Computed values

OFR2 gives Hg3Tl2Se4 in No. 15 a formation energy per atom of -0.3 eV atom⁻¹.
revPBE gives BiPbO2Cl in No. 63 a cell volume per atom of 22 Å³/atom. Measurements on it find a volume of 19.49 Å³/atom (diffraction).